Calculated properties

Li4CuAsF3 in P6/mmm, +2.25% uniaxial strain along [0001] by GGA-PBEsol (remark: doubtful: the cell may not be fully relaxed) -> a-axis lattice constant 5.143 Å, ρ 3.219 g/cm^3, mean nearest-neighbor separation 2.001 Å, shortest Li nearest-neighbour distance 1.854 Å, longest Li bond length in the first coordination shell 1.854 Å, average strain perpendicular to the loading direction -0.439 %
CdZrNi2In in Cmmm, no. 65, +0.5% uniaxial strain along [001] by GGA-PBEsol -> a-axis lattice constant 9.503 Å, lattice parameter b 9.828 Å, c-axis lattice parameter 3.559 Å, ρ 8.709 g/cm^3, mean nearest-neighbor separation 2.571 Å, shortest Cd nearest-neighbour distance 2.700 Å
W3MoSe8 in Pmm2, +1% biaxial strain in the (010) plane by PBE+D3(BJ) -> a-axis lattice constant 3.310 Å, lattice parameter b 12.71 Å, c-axis lattice parameter 5.734 Å, ρ 8.808 g/cm^3, mean nearest-neighbor separation 2.537 Å, shortest Mo nearest-neighbour distance 2.534 Å
ZrTaCN in R3m, no. 160 by GGA-PBE -> a-axis lattice constant 3.210 Å, c-axis lattice parameter 15.81 Å, ρ 10.53 g/cm^3, mean nearest-neighbor separation 2.242 Å
In4C2Ge in R3m, at 3 GPa by GGA-PBE -> a-axis lattice constant 3.540 Å, c-axis lattice parameter 38.82 Å, ρ 6.572 g/cm^3, mean nearest-neighbor separation 2.416 Å, first-shell ⟨d⟩ at the In site 2.353 Å
GeSi3 in Imm2, +0.5% biaxial strain in the (010) plane by GGA-PBEsol -> a-axis lattice constant 3.893 Å, lattice parameter b 12.77 Å, c-axis lattice parameter 6.734 Å, ρ 3.114 g/cm^3, mean nearest-neighbor separation 2.373 Å, shortest Ge nearest-neighbour distance 2.396 Å
ordered Hf0.5Ti1.5N in Pmn21, no. 31, -2.4% biaxial strain in the (001) plane by r²SCAN -> a-axis lattice constant 3.010 Å, lattice parameter b 9.832 Å, c-axis lattice parameter 5.180 Å, ρ 7.583 g/cm^3, mean nearest-neighbor separation 2.082 Å, shortest Ti nearest-neighbour distance 2.058 Å
GaAlB2N4 in Pm, no. 6 by GGA-PBE -> a-axis lattice constant 4.758 Å, lattice parameter b 2.886 Å, c-axis lattice parameter 4.989 Å, ρ 4.227 g/cm^3, mean nearest-neighbor separation 1.653 Å, angle β between the conventional lattice vectors a and c 90.07 degrees
Rb2ScAgBr6 in Fm-3m by GGA-PBE -> a-axis lattice constant 11.06 Å, ρ 3.948 g/cm^3, mean nearest-neighbor separation 2.933 Å, shortest Sc nearest-neighbour distance 2.664 Å, longest Sc bond length in the first coordination shell 2.664 Å
TiVO4 in I-4m2, no. 119 by GGA-PBE -> a-axis lattice constant 3.771 Å, c-axis lattice parameter 9.575 Å, ρ 3.970 g/cm^3, mean nearest-neighbor separation 1.929 Å
KLaTiO4 in P4/nmm, +2% biaxial strain in the (001) plane by GGA-PBEsol -> a-axis lattice constant 3.895 Å, c-axis lattice parameter 13.13 Å, ρ 4.833 g/cm^3, mean nearest-neighbor separation 2.114 Å, shortest K nearest-neighbour distance 2.738 Å, longest K bond length in the first coordination shell 2.764 Å; vs lab value: unstrained KLaTiO4 (P4/nmm): a = 3.841, c = 13.47 Å (298 K, diffraction)
TaNbRu2 in I4/mmm, at 10 GPa by GGA-PBE -> a-axis lattice constant 4.275 Å, c-axis lattice parameter 6.734 Å, ρ 12.85 g/cm^3, mean nearest-neighbor separation 2.721 Å, shortest Nb nearest-neighbour distance 2.721 Å, longest Nb bond length in the first coordination shell 3.367 Å